Simulation summary

Task: estimate the GGA-PBEsol result for BaSrZrNbO<sub>6</sub> (F-43m).
Answer: unit cell dimension a 8.195 angstrom, calculated density 6.097 g/cm3, average distance from each atom to its closest neighbor 2.196 angstrom, distance from strontium to the closest atom in its first coordination shell 2.897 angstrom and longest Sr–neighbour distance in the first coordination sphere 2.897 angstrom

Task: estimate the GGA-PBEsol result for Ba<sub>2</sub>ZnSb<sub>2</sub> (Ibam) (-0.5% biaxial strain parallel to (001)).
Answer: unit cell dimension a 7.098 angstrom, lattice parameter b 13.98 angstrom, length of lattice vector c 6.925 angstrom, calculated density 5.642 g/cm3, average distance from each atom to its closest neighbor 2.977 angstrom and distance from zinc to the closest atom in its first coordination shell 2.752 angstrom
Experimentally, Ba2ZnSb2 (Ibam) has a = 7.192, b = 14.133, c = 6.96 Å (200 K, diffraction, on the paper's own axes).

Q: What does r²SCAN give for AlB<sub>2</sub>As<sub>3</sub> (Cmc2<sub>1</sub>) (under an applied pressure of 16 GPa)?
A: The unit cell dimension a is 3.388 angstrom, the lattice parameter b is 18.54 angstrom, the length of lattice vector c is 5.586 angstrom, the calculated density is 5.175 g/cm3 and the average distance from each atom to its closest neighbor is 2.061 angstrom.

Q: What does GGA-PBEsol give for In<sub>4</sub>N<sub>3</sub>As (Pmm2) (under an applied pressure of 10 GPa)?
A: The unit cell dimension a is 3.557 angstrom, the lattice parameter b is 7.361 angstrom, the length of lattice vector c is 5.085 angstrom, the calculated density is 7.186 g/cm3, the average distance from each atom to its closest neighbor is 2.171 angstrom and the distance from indium to the closest atom in its first coordination shell is 2.108 angstrom.

Task: estimate the PBE+U result for V<sub>2</sub>Sb<sub>2</sub>Ga<sub>2</sub>O<sub>9</sub> (Pbam).
Answer: unit cell dimension a 8.290 angstrom, lattice parameter b 8.324 angstrom and length of lattice vector c 6.009 angstrom

Task: estimate the GGA-PBEsol result for elpasolite K<sub>2</sub>NaAlF<sub>6</sub> (-0.75% biaxial strain parallel to (111)).
Answer: unit cell dimension a 8.095 angstrom, calculated density 3.032 g/cm3, average distance from each atom to its closest neighbor 2.066 angstrom, distance from fluorine to the closest atom in its first coordination shell 1.817 angstrom, longest F–neighbour distance in the first coordination sphere 1.817 angstrom and out-of-plane strain normal to (111) 0.555 %
As measured, unstrained K2NaAlF6 (cubic Fm3m elpasolite, Fm-3m) has a = 8.119 Å (X-ray diffraction). As measured, unstrained K2NaAlF6 (elpasolite, Fm-3m) has a density of 2.99 g/cm³ (given as specific gravity).

Q: What does PBE+D3(BJ) give for Hg2NBr (R3m) (at 2 GPa)?
A: The unit cell dimension a is 3.852 angstrom, the length of lattice vector c is 21.54 angstrom, the calculated density is 8.907 g/cm3, the average distance from each atom to its closest neighbor is 2.330 angstrom, the distance from bromine to the closest atom in its first coordination shell is 2.833 angstrom and the longest Br–neighbour distance in the first coordination sphere is 2.833 angstrom.

Q: What does GGA-PBE give for K<sub>4</sub>MoPtF<sub>12</sub> (R-3m) (remark: doubtful)?
A: The unit cell dimension a is 6.007 angstrom and the length of lattice vector c is 30.06 angstrom.

Task: estimate the GGA-PBE result for TiRh (P4/mmm) (-3% biaxial strain in the (110) plane).
Answer: unit cell dimension a 2.974 angstrom, length of lattice vector c 3.313 angstrom, calculated density 8.565 g/cm3, average distance from each atom to its closest neighbor 2.620 angstrom, distance from titanium to the closest atom in its first coordination shell 2.620 angstrom and longest Ti–neighbour distance in the first coordination sphere 2.974 angstrom
When unstrained TiRh (phase not stated) is measured, the density is 8.31 g/cm³. When unstrained TiRh (tetragonally distorted CsCl type, P4/mmm) is measured, a = 2.95, c = 3.36 Å.

Q: What does GGA-PBEsol give for Hf2NbN3 (P-3m1) (+3% uniaxial strain along [0001])?
A: The unit cell dimension a is 3.125 angstrom, the length of lattice vector c is 7.922 angstrom, the calculated density is 12.19 g/cm3, the average distance from each atom to its closest neighbor is 2.222 angstrom, the distance from niobium to the closest atom in its first coordination shell is 2.242 angstrom and the longest Nb–neighbour distance in the first coordination sphere is 2.242 angstrom.

Task: estimate the rev-vdW-DF2 result for NiWO4 (Cmmm) (spins ferromagnetic).
Answer: unit cell dimension a 6.387 angstrom, lattice parameter b 6.689 angstrom, length of lattice vector c 2.965 angstrom, calculated density 8.036 g/cm3 and average distance from each atom to its closest neighbor 1.936 angstrom

Q: What does LDA give for dhcp Cu (uniaxial strain ∥ [11-20]: +0.5%)?
A: The unit cell dimension a is 2.487 angstrom, the length of lattice vector c is 8.115 angstrom, the calculated density is 9.673 g/cm3, the average distance from each atom to its closest neighbor is 2.486 angstrom, the distance from copper to the closest atom in its first coordination shell is 2.486 angstrom and the longest Cu–neighbour distance in the first coordination sphere is 2.501 angstrom.
As measured, unstrained Cu (Fm-3m) has a density of 8.93 g/cm³ (wire).

Q: What does GGA-PBE give for PbGeSi<sub>14</sub> (P-42m) (uniaxial strain ∥ [001]: +1.6%)?
A: The unit cell dimension a is 5.554 angstrom, the length of lattice vector c is 11.33 angstrom, the calculated density is 3.196 g/cm3, the average distance from each atom to its closest neighbor is 2.406 angstrom, the distance from silicon to the closest atom in its first coordination shell is 2.384 angstrom and the longest Si–neighbour distance in the first coordination sphere is 2.603 angstrom.

Task: estimate the GGA-PBE result for RbPb<sub>2</sub>PBr<sub>2</sub> (P-6m2) (+2% biaxial strain parallel to (0001)).
Answer: unit cell dimension a 4.387 angstrom, length of lattice vector c 12.39 angstrom, calculated density 5.554 g/cm3, average distance from each atom to its closest neighbor 3.214 angstrom, distance from bromine to the closest atom in its first coordination shell 3.391 angstrom and longest Br–neighbour distance in the first coordination sphere 3.402 angstrom

Task: estimate the GGA-PBEsol result for osbornite (TiN) (uniaxial strain ∥ [111]: +0.8%).
Answer: unit cell dimension a 4.212 angstrom, calculated density 5.501 g/cm3, average distance from each atom to its closest neighbor 2.106 angstrom, distance from titanium to the closest atom in its first coordination shell 2.106 angstrom, longest Ti–neighbour distance in the first coordination sphere 2.106 angstrom and average lateral strain -0.202 %
Experimentally, unstrained TiN (NaCl type, Fm-3m) has a = 4.241 Å (298 K, 50.0 at.% N). Experimentally, unstrained TiN (cubic, Fm-3m) has a density of 5.44 g/cm³ (theoretical density).

Q: What does GGA-PBEsol give for MoSiC2 (P3m1) (at 16 GPa)?
A: The unit cell dimension a is 3.024 angstrom, the length of lattice vector c is 10.83 angstrom, the calculated density is 5.736 g/cm3, the average distance from each atom to its closest neighbor is 1.887 angstrom, the distance from carbon to the closest atom in its first coordination shell is 1.838 angstrom and the longest C–neighbour distance in the first coordination sphere is 2.055 angstrom.